Simulation summary

| crystal | space group | system | method | remark | result | lab value |
|---|---|---|---|---|---|---|
| NbZr2SiO8 | Cmmm, orthorhombic | - | optB88-vdW | doubtful | DOS within ~0.4 eV of E_F 0.215 states/eV per atom | - |
| Na3Au3Sb2 | R-3m | - | GGA-PBE | doubtful | DOS within ~0.2 eV of E_F 0.052 states/eV per atom | - |
| ordered Mg0.2Zn0.8S | R3m, rhombohedral | using the CdZn4S5 cell parameters | r²SCAN | - | calculated direct band gap 2.784 eV | - |
| CoRhFe2 | Cmmm, orthorhombic | (100) in-plane biaxial strain of +1% | MACE-MPA-0 (machine-learned potential) | - | cell volume per atom 12.8 Å³ per atom | - |
| Sn3SeTe2 | C2/m, monoclinic | using the Ge3SeTe2 cell parameters | r²SCAN | - | DOS within ~0.4 eV of E_F 0.156 states/eV per atom | - |
| 2H-tungsten(IV) selenide | - | under uniaxial strain of -2.4% in the [0001] direction | optB88-vdW | - | calculated direct band gap 1.393 eV | WSe2 (P63/mmc): smallest direct gap 1.69 eV (as the energy of the A exciton, extrapolated to 0 K, by reflectance contrast spectroscopy, on a flake 20 nm thick) |
| Ta2WTiSi4 | Pmm2 | - | r²SCAN | - | cell volume per atom 15.3 Å³ per atom | - |
| CuAu I | - | - | GGA-PBE | doubtful | average Fermi velocity 9.385 10⁵ m/s | - |
| Nb3N2 | R-3m, rhombohedral | (0001) in-plane biaxial strain of +2% | PET-MAD-S 1.6 (machine-learned potential) | - | cell volume per atom 12.8 Å³ per atom | - |
| wurtzite gallium mononitride | P6_3mc, hexagonal | - | GW (G₀W₀@LDA) | - | calculated VBM–CBM gap 3.45 eV | band gap 3.4 eV (bulk) |
| ordered In0.5Ga0.5Se0.5Te0.5 | R3m, rhombohedral | (0001) in-plane biaxial strain of +1% | PBE+D3(BJ) | - | cell volume per atom 29.7 Å³ per atom | - |
| Fe2LaGe2 | I4/mmm, tetragonal | - | PET-OMat-S (machine-learned potential) | - | cell volume per atom 17.5 Å³ per atom | - |